Computed values

Q: What does PET-OMat-S (machine-learned potential) give for Fe3TlGe2 (P6/mmm) (remark: not the ground state; without LO-TO splitting)?
A: The highest Γ-point phonon frequency is 286 cm-1.

Q: What does PET-OMat-S (machine-learned potential) give for Ti2Co2Ag (P4/mbm) (remark: without LO-TO splitting)?
A: The highest Γ-point phonon frequency is 271 cm-1.

Task: estimate the PET-OMat-S (machine-learned potential) result for Cu3Co4Ru (Cm) (remark: without LO-TO splitting).
Answer: highest Γ-point phonon frequency 275 cm-1

Task: estimate the PET-OMat-S (machine-learned potential) result for Sc3BiN (Pm-3m) (remark: without LO-TO splitting).
Answer: highest Γ-point phonon frequency 419 cm-1

Task: estimate the DFT (r2SCAN) result for copper silver sulfide (Cmcm) (biaxially strained by -2% in the (001) plane) (remark: without LO-TO splitting).
Answer: highest Γ-point phonon frequency 313 cm-1

Q: What does PET-OMat-S (machine-learned potential) give for Cs4Cu4Tl4BiSb3 (R3m) (remark: without LO-TO splitting)?
A: The highest Γ-point phonon frequency is 159 cm-1.

Task: estimate the PET-OMat-S (machine-learned potential) result for CoAu3In4 (P-3m1) (remark: without LO-TO splitting).
Answer: highest Γ-point phonon frequency 215 cm-1

Q: What does PET-OMat-S (machine-learned potential) give for ZrSi5CGe5 (P3m1) (remark: without LO-TO splitting)?
A: The highest Γ-point phonon frequency is 715 cm-1.

Task: estimate the DFT (PBEsol) result for Ba2MgSO6 (Fm-3m) (remark: without LO-TO splitting).
Answer: highest Γ-point phonon frequency 679 cm-1

Task: estimate the PET-OMat-S (machine-learned potential) result for HgCdSeTe (R3m) (same cell size and shape as HgMgSeTe) (remark: without LO-TO splitting).
Answer: highest Γ-point phonon frequency 172 cm-1

Task: estimate the PET-OMat-S (machine-learned potential) result for NbCr3C4 (Fmm2) (remark: without LO-TO splitting).
Answer: highest Γ-point phonon frequency 760 cm-1

Q: What does Stillinger-Weber (force field) give for Cd4HgS4Te (Imm2) (remark: without LO-TO splitting)?
A: The highest Γ-point phonon frequency is 376 cm-1.

Q: What does PET-OMat-S (machine-learned potential) give for Ca2WInO6 (Fm-3m) (remark: without LO-TO splitting)?
A: The highest Γ-point phonon frequency is 898 cm-1.

Task: estimate the DFT (LDA) result for molybdenum monophosphide (P63/mmc) (biaxially strained by +2% in the (0001) plane) (remark: without LO-TO splitting).
Answer: highest Γ-point phonon frequency 459 cm-1
Experiment gives unstrained MoP (P-6m2) a highest zone-centre phonon of 409 cm⁻¹ (single crystal, Raman at room temperature).

Task: estimate the DFT (PBEsol) result for titania (P41212) (remark: without LO-TO splitting).
Answer: highest Γ-point phonon frequency 998 cm-1
Measurements on TiO2 (rutile, P42/mnm) find a highest zone-centre phonon of 826 cm⁻¹ (Raman).

Task: estimate the PET-MAD-S 1.6 (machine-learned potential) result for PbCdSSe (R-3m) (remark: without LO-TO splitting).
Answer: highest Γ-point phonon frequency 239 cm-1